Compound & Symmetry & System & Method & Remark & Volume per atom [Å^3/atom] & lab value \\
\hline
tetragonal TiAgAl$_6$ & P4/mmm & - & r²SCAN & - & 16.0 & - \\
tetragonal CaMg$_2$Ag$_4$ & I4/mmm & - & HSE06 & - & 20.9 & - \\
monoclinic Rb$_2$Li$_2$ThO$_4$ & C2/m & - & LDA & - & 16.2 & - \\
cubic Gd$_3$ScO & Pm-3m & - & PBEsol & not the ground state & 22.5 & - \\
monoclinic Ga$_4$Al$_2$As$_5$P & Cm & - & r²SCAN & - & 22.4 & - \\
Ti2VMoC4 & R3m & - & SevenNet-l3i5 (machine-learned potential) & - & 10.0 & - \\
hexagonal Sc$_5$C$_3$N & P6$_3$mc & - & HSE06 & - & 15.5 & - \\
SrPtGa3 & I4mm & - & r²SCAN & - & 20.5 & - \\
MgIn2GeN4 & I-42m & -1% biaxial strain in the (100) plane & HSE06 & - & 13.4 & - \\
cubic GeF$_4$ & I-43m & pressurized to 3 GPa & PBEsol+D3(BJ) & - & 13.1 & GeF4 (I-43m) at ambient pressure: volume 16.50 Å³/atom (diffraction) \\
orthorhombic Nb$_6$Mo$_3$W & Amm2 & - & PET-OMAD-S (machine-learned potential) & - & 16.6 & - \\
monoclinic InNbO$_4$ & C2/m & - & PET-MAD-S 1.6 (machine-learned potential) & - & 14.3 & InNbO4 (P2/c): volume 11.96 Å³/atom (diffraction) \\
monoclinic Sb$_2$Se$_2$BrCl & Cm & - & r²SCAN+D3(BJ) & - & 29.1 & - \\
tetragonal RuPtAl$_2$ & P4/mmm & - & MACE-MPA-0 (machine-learned potential) & - & 13.9 & - \\
monoclinic La$_2$In$_2$TeSe$_3$ & Pm & - & r²SCAN+SOC & - & 27.9 & - \\
SrLaAg2Sn2 & P-3m1 & - & PBEsol & - & 26.5 & - \\
orthorhombic BaZnO$_2$ & Cmcm & - & PET-OMAD-S+D3(BJ) (machine-learned potential) & - & 14.8 & BaZnO2 (P3121): volume 17.00 Å³/atom (diffraction) \\
La2PSb & P4/mmm & - & PBEsol & - & 30.3 & - \\
BaPd2Sb & R-3m & - & revTPSS & - & 25.1 & - \\
cubic Hf$_8$CN & Fm-3m & - & SevenNet-l3i5 (machine-learned potential) & - & 18.6 & - \\
monoclinic Pt$_2$CoNiCu$_2$Al$_4$ & Cm & - & WC & - & 14.3 & - \\
MoRh2Al3 & P4/mmm & - & HSE06 & - & 13.7 & - \\
tetragonal HgZn$_4$Te$_5$ & I-4m2 & - & HSE06 & - & 30.2 & - \\
orthorhombic NaKTl$_2$Br$_4$ & Cmmm & - & r²SCAN & - & 34.7 & - \\